DFT results

## PdS2 [P63/mmc, #194]
PBE+D3(BJ) results
energy relative to the Pbca structure: 382.6 meV/atom

## MnFe2Pd4Pt5 [Pmm2, #25], [010] axis strained uniaxially by +2%
CHGNet 0.3.0 (machine-learned potential) results
energy relative to the unstrained cell: 0.800 meV/atom
uniaxial stress, positive in tension: 0.720 GPa

## alpha-Ta2C [P-3m1], -1% biaxial strain in the (0001) plane
MS2 results
volume: 13 Å³/atom
lab value: unstrained Ta2C (P-3m1): volume 13.77 Å³/atom (293 K, diffraction)

## Mg4PdZn [C2/m, #12]
DFT (PBE) results
density of states within about 0.2 eV of the Fermi level: 0.281 states/eV per atom

## W
r²SCAN+rVV10 results
density of states within about 0.2 eV of the Fermi level: 0.390 states/eV per atom
mean Fermi velocity: 8.544 10⁵ m/s
shear modulus (Hill average): 163.7 GPa
Young's modulus (Hill average): 420.9 GPa
elastic constant C11: 562.1 GPa
elastic constant C12: 209.4 GPa
lab value: shear modulus 150 GPa (soft), Young's modulus 407 GPa (bcc, 298 K), C11 522.4 GPa (bcc, 298 K), C12 204.37 GPa (cubic, single crystal, 297 K)

## Bi8Te9 [R-3m, #166], (0001) biaxial strain, ε = +2.25%
GFN1-xTB (tight binding) results
energy relative to the unstrained cell: 4.565 meV/atom
mean in-plane stress, positive in tension: 1.056 GPa

## monoclinic BaBiO3 [C2/m, #12], [010] axis strained uniaxially by -1%
DFT (PBE) results
remark: doubtful: the gap is so narrow that the bands may be crossed or inverted
theoretical band gap: 0.0 eV

## Ba2ZrPbO6 [P4/mmm, #123]
DFT (PBE) results
remark: doubtful: it includes the strain energy of another functional's geometry
formation energy: -2.5 eV/atom

## GaAl2 [P-3m1, #164], [0001] axis strained uniaxially by +3%
DFT (r2SCAN) results
volume: 17 Å³/atom

## Pb2SSe [R-3m, #166], (0001) biaxial strain, ε = +0.5%
DFT (PBEsol) results
lattice constant a: 4.265 Å
lattice constant c: 20.67 Å
density: 8.036 g/cm³
mean distance to the nearest neighbour: 2.986 Å
shortest distance from S to its first shell of neighbours: 2.967 Å
longest distance from S to its first shell of neighbours: 2.967 Å

## MoAg [R-3m, #166], keeping the MoCu lattice
MACE-MPA-0 (machine-learned potential) results
bulk modulus: 441 GPa

## InAlP2 [P-4m2, #115], under biaxial strain of +2% in the (001) plane, other dimensions fixed
DFT (PBEsol) results
mean distance to the nearest neighbour: 2.470 Å
shortest distance from Al to its first shell of neighbours: 2.419 Å
longest distance from Al to its first shell of neighbours: 2.430 Å

## half-Heusler YNiBi
DFT (PBEsol) results
volume: 22 Å³/atom

## zincblende SiGe [F-43m, #216], external pressure of 2 GPa
DFT-LDA results
lattice constant a: 5.456 Å
density: 4.120 g/cm³
mean distance to the nearest neighbour: 2.362 Å
shortest distance from Si to its first shell of neighbours: 2.362 Å
longest distance from Si to its first shell of neighbours: 2.362 Å
change in volume: -2.190 %

## Au3PdSb [P2/m, #10]
PET-OMat-S (machine-learned potential) results
lowest optical phonon at the zone centre (negative if imaginary): 21.99 cm⁻¹

## InGaAl4N6 [P3m1], +1.5% biaxial strain in the (0001) plane, other dimensions held
HSE06@PBE results
theoretical smallest direct gap: 2.614 eV

## MnCoPtNi5 [Immm]
DFT (PBEsol) results
formation energy: -0.1 eV/atom

## GaAl2Sb3 [Imm2], +2% uniaxial strain along [010], other dimensions held
MACE-MPA-0 (machine-learned potential) results
energy relative to the unstrained cell: 3.329 meV/atom
uniaxial stress, positive in tension: 1.746 GPa

## B1 RbCl
GW (G0W0 from PBE) results
theoretical smallest direct gap: 7.910 eV
lab value: band gap 8.2 eV (rocksalt, 80 K, direct, Γ15(3/2)-Γ1 interband threshold, optical absorption)

## WN [P63mc, #186]
DFT (r2SCAN) results
density of states within about 0.2 eV of the Fermi level: 0.666 states/eV per atom
mean Fermi velocity: 4.069 10⁵ m/s
shear modulus (Hill average): 68.18 GPa
Young's modulus (Hill average): 191.0 GPa
elastic constant C11: 362.1 GPa
elastic constant C12: 272.7 GPa
lab value: WN (phase not stated): Young's modulus 390 GPa (single crystal)

## In2Ga3AlP6 [Cm, #8]
GFN1-xTB (tight binding) results
volume: 23 Å³/atom

## Li2BiNbO6 [R-3, #148]
DFT (PBE) results
theoretical smallest direct gap: 1.559 eV

## GeInGa3Te7 [P3m1, #156]
rev-vdW-DF2 results
remark: doubtful: it includes the strain energy of another functional's geometry
formation energy: -0.2 eV/atom

## HfGeN2 [P4/mmm, #123]
revPBE results
density of states within about 0.2 eV of the Fermi level: 0.349 states/eV per atom
mean Fermi velocity: 6.918 10⁵ m/s
shear modulus (Hill average): 81.05 GPa
Young's modulus (Hill average): 211.3 GPa
elastic constant C11: 300.7 GPa
elastic constant C12: 123.5 GPa